DFT results

Formula & Symmetry & System & Functional & Remark & Result & observed \\
\hline
CoNiCu2 & Imm2 & -1.5% uniaxial strain along [001] & PBEsol & - & lattice constant a 2.481 Å; lattice constant b 8.311 Å; lattice constant c 4.221 Å; density 9.337 g/cm³; mean distance to the nearest neighbour 2.448 Å; shortest distance from Ni to its first shell of neighbours 2.448 Å & - \\
Pb11Bi & Pmm2, No. 25 & - & PBEsol & doubtful: the k-mesh, or the interpolation on it, may be too coarse & lattice constant a 3.478 Å; lattice constant b 17.10 Å; lattice constant c 6.013 Å; mean distance to the nearest neighbour 3.460 Å; shortest distance from Bi to its first shell of neighbours 3.464 Å; longest distance from Bi to its first shell of neighbours 3.585 Å & - \\
Chevrel phase Mo6CaS8 & - & -1.6% [0001] uniaxial strain & PBEsol & - & lattice constant a 9.108 Å; lattice constant c 11.11 Å; density 5.445 g/cm³; mean distance to the nearest neighbour 2.408 Å; shortest distance from Mo to its first shell of neighbours 2.375 Å; longest distance from Mo to its first shell of neighbours 2.737 Å & unstrained Mo6CaS8 (rhombohedral, R-3): a = 9.19, c = 11.29 Å (hexagonal axes) \\
ordered Ba0.5Sr0.5HfO3 & P4/mmm, No. 123 & - & PBE & - & lattice constant a 4.180 Å; lattice constant c 8.360 Å; density 7.707 g/cm³; mean distance to the nearest neighbour 2.254 Å & - \\
Nb3TiN4 & P-6m2, No. 187 & -3% biaxial strain parallel to (0001) & PBE & - & lattice constant a 2.860 Å; lattice constant c 11.45 Å; density 7.835 g/cm³; mean distance to the nearest neighbour 2.177 Å; shortest distance from Ti to its first shell of neighbours 2.151 Å; longest distance from Ti to its first shell of neighbours 2.151 Å & - \\
Se & P21/c & - & r2SCAN+D3(BJ) & - & lattice constant a 9.286 Å; lattice constant b 8.122 Å; lattice constant c 12.94 Å; density 4.304 g/cm³; mean distance to the nearest neighbour 2.338 Å; β of the conventional cell 92.33 ° & a = 9.31, b = 8.07, c = 12.85 Å (X-ray diffraction, on the paper's own axes), density = 4.8 g/cm³ (β) \\
GaTaCSn & P3m1, No. 156 & external pressure of 1.5 GPa & PBEsol & - & lattice constant a 3.193 Å; lattice constant c 15.53 Å; density 9.240 g/cm³; mean distance to the nearest neighbour 2.245 Å; mean distance from the Sn site to its first shell of neighbours 3.055 Å & - \\
LiBiSn2O6 & R3, No. 146 & external pressure of 2 GPa & PBEsol & - & lattice constant a 5.549 Å; lattice constant c 13.94 Å; density 7.365 g/cm³; mean distance to the nearest neighbour 2.088 Å; shortest distance from O to its first shell of neighbours 2.029 Å; longest distance from O to its first shell of neighbours 2.392 Å & - \\